Simulation summary

Pb2ZrTiO6 in Cm was studied in MS1, where its hole mass (harmonic mean over directions) equals 0.574 m_e.
Within r²SCAN+D3(BJ)-ATM, Ti4InC2As in P-6m2 is found to have a density of states within about 0.2 eV of the Fermi level of 0.486 states/eV per atom.
Ag2ZnCd in I-4m2 was studied in MACE-MPA-0 (machine-learned potential) (remark: without LO-TO splitting), where its highest zone-center phonon frequency equals 140 cm⁻¹.
Within r²SCAN+D3(BJ), Hf2NbPt in Fm-3m is found to have a density of states within about 0.2 eV of the Fermi level of 1.056 states/eV per atom and a mean Fermi velocity of 2.927 10⁵ m/s.
Cu2InGaTe4 in I-42m ((001) plane strained biaxially by +1%) was studied in r²SCAN, where its volume equals 29.0 Å³ per atom.
Within LDA, CaZn5P4 in P-3m1 is found to have a volume of 16.8 Å³ per atom.
InAlTe3 in P21/m (sheared by +1.2% between the [010] and [001] axes) was studied in HSE06+D3, where its lowest optical phonon at the zone centre (negative if imaginary) equals 12.20 cm⁻¹.
Within HSE06, 2H-AlP is found to have a theoretical smallest direct gap of 3.257 eV. Experimentally, AlP (F-43m) has a smallest direct gap of 3.62 eV.
Within MACE-MPA-0 (machine-learned potential), Cs4Zn4AsP3 in Imm2 is found to have a bulk modulus of 32 GPa.
CsKH2I4 in I422 (at 0.5 GPa) was studied in r²SCAN, where its lowest optical phonon at the zone centre (negative if imaginary) equals 19.41 cm⁻¹.
Within PET-MAD-S 1.6 (machine-learned potential), KLiF2 in C2/m (remark: doubtful: the cell and its end members may not have kept one structure) is found to have an energy of mixing from KF and LiF in the Fm-3m structure of 100.2 meV/atom.
ZrTi3Si4 in Cm was studied in r²SCAN, where its mean distance from Zr to its 7 nearest neighbours equals 2.691 Å and its mean distance from Ti to its 7 nearest neighbours equals 2.667 Å.
Within PET-OMat-S (machine-learned potential), GaAl2B2N5 in R3m ((0001) plane strained biaxially by -2.25%) is found to have an energy relative to the unstrained cell of 15.31 meV/atom and a mean in-plane stress, positive in tension of -12.51 GPa.
Sn2TiSe4Te2 in C2/m was studied in r²SCAN+D3(BJ), where its density of states within about 0.2 eV of the Fermi level equals 0.316 states/eV per atom.
Within TASK, BaZrN2 in P4/nmm is found to have a theoretical band gap of 1.88 eV. When it is measured, the band gap is 1.97 eV (polycrystal, optical absorption edge).
Ca3MgPBiI2 in Pm was studied in PET-MAD-S 1.6+D3(BJ) (machine-learned potential), where its volume equals 31.1 Å³ per atom.
Within r²SCAN+D3(BJ), Be2Cd2Se3S in Cm is found to have a theoretical band gap of 2.03 eV.
Within HSE06, HfPdCuIn in F-43m ((110) plane strained biaxially by +3%) is found to have a theoretical band gap of 0.00 eV.
B11 TiAu in P4/nmm (+2.4% [001] uniaxial strain, lateral dimensions fixed) was studied in PBEsol (remark: without LO-TO splitting), where its highest zone-center phonon frequency equals 277 cm⁻¹.
Within HISS, TeS in P63/mmc is found to have a theoretical band gap of 0.00 eV.
Within PBEsol, Mg6HgS6Se in R3m is found to have a hole mass (harmonic mean over directions) of 0.447 m_e, a shear modulus (Hill average) of 17.16 GPa, a Young's modulus (Hill average) of 46.73 GPa, an elastic constant C11 of 85.49 GPa and an elastic constant C12 of 45.19 GPa.
Within r²SCAN, MgV2O6 in C2/m (at a pressure of 16 GPa) is found to have a lowest optical phonon at the zone centre (negative if imaginary) of 188.2 cm⁻¹, a mean lattice thermal conductivity at 300 K of 9.270 W/(m K) and a mean lattice thermal conductivity at 300 K with a single isotope of each element of 9.302 W/(m K).
Y3CuZn2 in P-3m1 (on the lattice of Y3AuZn2) was studied in r²SCAN, where its theoretical band gap equals 0.00 eV.
HfZrTa2Si2 in Fmm2 was studied in r²SCAN+SOC, where its formation energy equals -0.71 eV per atom.